We ran DFT-LDA on Cl on the S site (next to 1 Ti) in Ti2Sn3S6Se4 [No. 2] (1 in 12) and found that its density of states within about 0.4 eV of the Fermi level is 0.199 states/eV per atom.
We ran GGA-PBEsol on the (001) surface of YRe4Si2 [P42/mnm] (8.2 Å film) and found that its work function is 4.7 eV.
When a neutral vacancy on the Te sublattice in Ni2InTe [No. 57] (32-atom cell, from the pure elements) is calculated with GGA-PBEsol, the formation energy is 2.7 eV.
When Cd on the Ag site in chalcopyrite AgAlSe2 (1 in 10) is calculated with r²SCAN, the lattice constant a is 6.027 Å, the lattice constant c is 11.00 Å, the mean distance from the doped site to its 4 nearest neighbours is 2.723 Å and the change in volume per atom is 1.444 %.
We ran TM on a neutral vacancy on the Sc sublattice in Sc2HfIr9 [No. 123] (24-atom cell) and found that its density of states within about 0.4 eV of the Fermi level is 0.881 states/eV per atom.
When the neutral Ge self-interstitial in SrCaCuGe2Si [No. 69] (24-atom cell) is calculated with AM05, the density of states within about 0.4 eV of the Fermi level is 0.296 states/eV per atom.
We ran PBEsol+SOC on vanadium on the Zr site in MgZrF6 [No. 225] (1 in 4) and found that its net spin moment of the cell is 1 μB, its largest spin moment on one atom is 0.957 μB and its largest orbital moment on one atom, in size is 0.499 μB.
When Mg2Hf2Pt3 [No. 166] is calculated with r2SCAN+D3(BJ)-ATM, the formation energy is -1.0 eV per atom.
When a (100)-oriented film of Ba2SrS3 (about 11 Å thick ({110} on the underlying cubic axes), with Ca for the outermost Ba) is calculated with GGA-PBEsol, the mean distance to the nearest neighbour is 2.898 Å, the height between the outermost atoms is 8.645 Å and the distance from a replaced site to the nearest atom of the rest of the film is 2.706 Å.
We ran vdW-DF3-opt2 on In3AlSbP2As [Ima2] (remark: doubtful: it includes the strain energy of another functional's geometry) and found that its energy of mixing from In3AlP3As and In3AlSb3As in the Amm2 structure is 34.27 meV/atom.
We ran GGA-PBEsol on the (110) surface of Sc5Pd4Al [P4/mmm] (7.0 Å film) and found that its surface energy is 1.4 J/m².
When PdNi2Ge2Si [No. 99] is calculated with OFR2, the calculated band gap is 0.0 eV.
When the (010) surface of CdZnSSe [Pm] (14.1 Å film) is calculated with HSE, the calculated band gap is 2.6 eV. In the lab, Cd0.5Zn0.5S0.5Se0.5 (wurtzite, P63mc) shows a band gap of 2.43 eV (film, 300 K, optical transmission).
We ran r²SCAN on a (10-10) slab of CsMgBr3 [No. 194] (13.1 Å film) and found that its electron affinity is 1.0 eV.
We ran DFT-LDA on a (100) slab of La3Fe2N3P2 [No. 139] (7.5 Å film) (remark: doubtful: it includes the strain energy of another functional's geometry) and found that its surface energy is 2.0 J/m².
When MgScZrIr [No. 216] is calculated with GGA-PBEsol, the lowest optical phonon at the zone centre (negative if imaginary) is 94.96 cm⁻¹.
We ran r²SCAN on the (100) surface of FeAuZn [P4/nmm] (11.8 Å film) and found that its density of states within about 0.2 eV of the Fermi level is 0.454 states/eV per atom, its spin polarisation near the Fermi level is -34.18 % and its largest spin moment on one atom is 3.118 μB.
When the (100) surface of BaGa3Al [I4mm] (13.6 Å film) is calculated with rev-vdW-DF2 (remark: doubtful), the density of states within about 0.2 eV of the Fermi level is 0.463 states/eV per atom.
When a (0001) slab of Au2ZnGa2 [No. 164] (10.5 Å film) is calculated with r²SCAN, the density of states within about 0.2 eV of the Fermi level is 0.284 states/eV per atom.
We ran MACE-MPA-0 (machine-learned potential) on Y3AsP2O12 [No. 21] and found that its highest zone-centre vibration of the computed cell is 1066 cm⁻¹.
We ran HSE03 on a neutral Pt vacancy in Ba6Pt2Au [P-31m] (27-atom cell) and found that its density of states within about 0.4 eV of the Fermi level is 0.685 states/eV per atom.
When Cs2YbBr4 [No. 139] is calculated with GGA-PBEsol, the electron effective mass is 0.34 electron masses.
When the (110) surface of Ra2LuMoO6 [Fm-3m] (5.9 Å film) is calculated with HSE, the work function is 3.2 eV.
When Sr3TaNbO8 [No. 160] is calculated with GGA-PBEsol, the median energy of the optical transitions is 8.393 eV.
We ran HSE12s on Si on the Ge site in Cu2HgGeSe3Te [No. 8] (1 in 4) and found that its density of states within about 0.4 eV of the Fermi level is 0.013 states/eV per atom.
When Nb4Te3SeS4 [Pm] is calculated with rVV10, the volume is 23 Å³ per atom.
We ran GGA-PBEsol on Si on the Sb site in zinc-blende GaSb [No. 216] (1 in 16) and found that its lattice constant a is 6.071 Å, its mean distance from the doped site to its 4 nearest neighbours is 2.412 Å and its change in volume per atom is -2.014 %.
We ran HISS on Ti4As3 [No. 220] and found that its density of states within about 0.4 eV of the Fermi level is 0.590 states/eV per atom.
We ran GGA-PBEsol on Zr4C2TeSe [No. 187] and found that its density of states within about 0.4 eV of the Fermi level is 0.245 states/eV per atom.
When the (010) surface of MnB4 [Pnnm] (16.0 Å film) is calculated with PET-OMat-S (machine-learned potential), the surface energy is 3.7 J/m².
When Fe2Co2Ni [R3m] is calculated with MACE-MPA-0 (machine-learned potential), the bulk modulus is 153 GPa.
We ran DFT-LDA on Ge on the Se site in stannite Cu2CdSnSe4 (1 in 16) and found that its calculated gap between filled and empty levels is 0.000 eV.